Simulation summary

We ran DFT (LDA) on praseodymium(III) nitride (Fm-3m) and found that its average DOS within approximately ±0.2 eV of the Fermi level is 3.780 states/eV per atom, its mean Fermi velocity ⟨v_F⟩ is 0.638 10⁵ m/s, its degree of spin polarisation around E_F is 92.27 % and its maximum spin magnetic moment on a single atom is 1.669 Bohr magnetons. When CsGaOSe (Pmm2) (at 2 GPa) is calculated with DFT (PBE), the average DOS within approximately ±0.2 eV of the Fermi level is 0.191 states/eV per atom and the mean Fermi velocity ⟨v_F⟩ is 3.340 10⁵ m/s. When TiMoN (I41md) (under uniaxial strain of -2.4% in the [100] direction) is calculated with DFT (PBE), the average DOS within approximately ±0.2 eV of the Fermi level is 0.796 states/eV per atom, the strain energy is 4.964 meV atom⁻¹ and the uniaxial tensile stress (negative in compression) is -5.718 GPa. When GST-124 (R-3m) ((10-10) in-plane biaxial strain of +0.5%) is calculated with DFT (PBE) (remark: doubtful), the average DOS within approximately ±0.2 eV of the Fermi level is 0.286 states/eV per atom. When BaTiGe (P4/nmm) ((001) in-plane biaxial strain of -0.8%) is calculated with revPBE, the average DOS within approximately ±0.2 eV of the Fermi level is 1.215 states/eV per atom. We ran DFT (PBEsol) on PdPt3Si4 (Amm2) (under uniaxial strain of -1% in the [010] direction) and found that its average DOS within approximately ±0.2 eV of the Fermi level is 0.141 states/eV per atom, its strain energy is 0.396 meV atom⁻¹ and its uniaxial tensile stress (negative in compression) is -0.766 GPa. We ran DFT (PBE) on rock-salt LaSe (Fm-3m) and found that its average DOS within approximately ±0.2 eV of the Fermi level is 0.634 states/eV per atom and its mean Fermi velocity ⟨v_F⟩ is 6.513 10⁵ m/s. When aluminium antimonide (Cmcm) is calculated with r2SCAN+D3(BJ), the average DOS within approximately ±0.2 eV of the Fermi level is 0.379 states/eV per atom and the mean Fermi velocity ⟨v_F⟩ is 7.577 10⁵ m/s. When Co2PdNiGe4 (Pm) is calculated with vdW-DF-cx, the average DOS within approximately ±0.2 eV of the Fermi level is 0.375 states/eV per atom. When Hf4ZrCN4 (R3m) (+1% biaxial strain in the (0001) plane) is calculated with DFT (LDA), the average DOS within approximately ±0.2 eV of the Fermi level is 0.306 states/eV per atom. When BiNb2Ge2Sb (P4mm) ((100) biaxial strain, ε_∥ = +1.6%, ε_⊥ = 0) is calculated with DFT (PBEsol), the average DOS within approximately ±0.2 eV of the Fermi level is 0.309 states/eV per atom, the strain energy is 8.394 meV atom⁻¹ and the mean in-plane normal stress in the tension-positive convention is 4.356 GPa. When Co (Im-3m) is measured, the ordered moment is 1.7 μB (film, for Co). We ran AM05 on Co (Im-3m) and found that its average DOS within approximately ±0.2 eV of the Fermi level is 1.484 states/eV per atom, its mean Fermi velocity ⟨v_F⟩ is 3.192 10⁵ m/s, its degree of spin polarisation around E_F is -80.30 % and its maximum spin magnetic moment on a single atom is 1.788 Bohr magnetons.